* La3YO6 (P3m1), -3% uniaxial strain along [1-100]: revPBE calculated smallest direct gap 3.982 eV
* ordered In0.4Al0.6As (R3m): rSCAN mean electron mass 0.09 electron masses
* MgGeN2 (R-3m): LDA (remark: doubtful: it includes the strain energy of another functional's geometry) energy of formation -0.69 eV per atom
* lutetium hexaboride (LuB6) (Pm-3m): PBE Poisson's ratio (Hill average) 0.348
* In2AlPAs2 (Cm), at 3 GPa: PET-OMat-S (machine-learned potential) volume 25.1 Å³ per atom
* CuScPCl (R3m), on the lattice of CuScAsCl: vdW-DF (remark: doubtful) density of states within about 0.2 eV of the Fermi level 0.893 states/eV per atom
* Zn5HgSe6 (P3m1): LAK hole mass (harmonic mean over directions) 0.445 m_e
* HfSn3O8 (P-4m2), on the lattice of HfZr3O8: PBE mean distance to the nearest neighbour 2.059 Å, mean distance from the Sn site to its 4 nearest neighbours 2.064 Å
* MoSeTe, sheet: PBE (remark: without LO-TO splitting) top optical phonon 315 cm⁻¹
* KAs2 (Fd-3m): r²SCAN bulk modulus 47 GPa
* Ti3P2Te3 (P-62m): LDA (remark: doubtful) density of states within about 0.2 eV of the Fermi level 0.523 states/eV per atom
* Hg2TeS (R-3m): LAK density of states at the Fermi level 0.465 states/eV per atom
* Co4B3 (C2/c): revTPSS net moment 0.20 μB per atom
* Fe2Co3Ni3 (P-4m2): RPBE density of states within about 0.2 eV of the Fermi level 0.760 states/eV per atom, spin polarisation near the Fermi level -58.28 %, largest spin moment on one atom 2.777 μB
* La2Ag3Cu3Al4 (Amm2): r²SCAN volume 18.5 Å³ per atom
* GeSn2N4 (P21/m), -2% uniaxial strain along [001]: PBEsol volume 15.0 Å³ per atom
* simple cubic elemental bismuth: PET-MAD-S 1.6 (machine-learned potential) volume 34.5 Å³ per atom [measured: Bi (R-3m): volume 35.38 Å³/atom (diffraction)]
* ordered W0.5Mo0.5O3 (P4mm), -2.4% biaxial strain in the (001) plane: PBE lowest optical phonon at the zone centre (negative if imaginary) -904.0 cm⁻¹
* ordered AlP0.5As0.5 (P-4m2): PBE elastic Debye temperature 448.2 K
* YAlSi (Cmcm): SevenNet-l3i5 (machine-learned potential) energy of formation -0.64 eV per atom
* AlTaN2O (C2/m), +2.4% biaxial strain in the (001) plane, other dimensions held: SevenNet-l3i5 (machine-learned potential) energy relative to the unstrained cell 18.08 meV/atom, mean in-plane stress, positive in tension 9.571 GPa
* In6AlP7 (I-4m2), +4.5% biaxial strain in the (001) plane: LDA lattice constant a 4.271 Å, lattice constant c 38.20 Å, density 4.446 g/cm³, mean distance to the nearest neighbour 2.525 Å, shortest distance from Al to its first shell of neighbours 2.427 Å, longest distance from Al to its first shell of neighbours 2.427 Å
* Sr3CoFe2O6 (P4/mmm): PBEsol net moment 0.66 μB per atom
* WNb3S7Se (P3m1), +1% biaxial strain in the (0001) plane: GFN1-xTB (tight binding) density of states within about 0.4 eV of the Fermi level 0.761 states/eV per atom, energy relative to the unstrained cell 1.757 meV/atom, mean in-plane stress, positive in tension 1.470 GPa